{"compound": "L12 CrPt₃", "space_group": "Pm3̄m, cubic", "method": "PBE+D3", "volume [Å³ per atom]": 14.5, "measured": "volume 14.52 Å³/atom (diffraction)"}
{"compound": "PdSn2", "space_group": "I41/acd", "method": "revPBE", "volume [Å³ per atom]": 22.9, "measured": "volume 21.37 Å³/atom (diffraction)"}
{"compound": "YGa2", "space_group": "P6/mmm", "method": "DFT-r2SCAN", "volume [Å³ per atom]": 20.8, "measured": "volume 21.05 Å³/atom (diffraction)"}
{"compound": "δ-TaN", "method": "vdW-DF-cx", "volume [Å³ per atom]": 10.5, "measured": "TaN (P6/mmm): volume 11.28 Å³/atom (diffraction)"}
{"compound": "cubic BaSnO₃", "space_group": "Pm3̄m, cubic", "method": "DFT-PBEsol", "volume [Å³ per atom]": 14.0, "measured": "volume 13.87 Å³/atom (diffraction)"}
{"compound": "B4 Nd1", "space_group": "P4/mbm, tetragonal", "method": "PET-OMat (a learned potential that was trained on PBE), at its own relaxed structure and not DFT's", "volume [Å³ per atom]": 10.8, "measured": "volume 10.56 Å³/atom (diffraction)"}
{"compound": "α-As", "method": "MS2", "volume [Å³ per atom]": 21.0, "measured": "volume 21.52 Å³/atom (299 K, diffraction)"}
{"compound": "U3Si", "space_group": "I4/mcm", "method": "revPBE+D3", "volume [Å³ per atom]": 18.1, "measured": "volume 19.77 Å³/atom (diffraction)"}
{"compound": "Gd1 Pt1", "space_group": "Pnma, orthorhombic", "method": "AM05", "volume [Å³ per atom]": 21.9, "measured": "volume 22.25 Å³/atom (diffraction)"}
{"compound": "Pb", "space_group": "Fm3̄m, cubic", "method": "HSEsol", "volume [Å³ per atom]": 29.7, "measured": "volume 30.32 Å³/atom (diffraction)"}
{"compound": "C15 ZrMo2", "space_group": "Fd-3m", "method": "DFT-PBEsol", "volume [Å³ per atom]": 17.8, "measured": "volume 18.36 Å³/atom (diffraction)"}
{"compound": "hcp Tb", "space_group": "P63/mmc", "method": "LAK", "volume [Å³ per atom]": 34.9, "measured": "volume 32.13 Å³/atom (diffraction)"}